Computed values

[DFT-PBEsol] Ta2VN3 in P-6, -0.75% biaxial strain in the (0001) plane: cell volume per atom = 10.4 Å3/atom
[DFT-PBEsol] Fe₃Co₂Cu₇ in P-4m2, No. 115, pressure: 8 GPa: cell volume per atom = 10.9 Å3/atom
[DFT-PBE] MoNiSi₂ in Pmn2₁, No. 31: cell volume per atom = 12.8 Å3/atom
[DFT-PBEsol] HgZnS₂ in P3m1, No. 156: cell volume per atom = 22.2 Å3/atom
[PET-OMat-S (machine-learned potential)] thallium bismuth sulfide (TlBiS₂) in R-3m, No. 166, (0001)-plane biaxial strain: +0.75%: cell volume per atom = 27.9 Å3/atom; vs experimental value: unstrained TlBiS2 (R-3m): volume = 26.59 Å³/atom (295 K, diffraction)
[DFT (LDA)] Pb₅SSeTe₃ in I4mm, No. 107: cell volume per atom = 30.5 Å3/atom
[vdW-DF-cx] CsRbFCl in P4mm: cell volume per atom = 33.6 Å3/atom
[DFT-PBEsol] WCrN in P4/nmm, No. 129, -1% [110] uniaxial strain: cell volume per atom = 10.4 Å3/atom
[DFT-PBEsol] CoAl₂ in P-3m1, No. 164: cell volume per atom = 13.3 Å3/atom
[DFT-PBE] MgFeSn₂H₆ in Amm2, No. 38: cell volume per atom = 11.9 Å3/atom
[PET-OMat-S (machine-learned potential)] anti-CdCl2-type Cs2O in R-3m, at 4 GPa: cell volume per atom = 28.9 Å3/atom; vs experimental value: Cs2O (R-3m) at ambient pressure: volume = 33.10 Å³/atom (diffraction)
[PBE+D3(BJ)] LiAuSe in P63/mmc (remark: doubtful: it relaxed to a cell whose proportions differ from the given one's by over 8%): cell volume per atom = 18.9 Å3/atom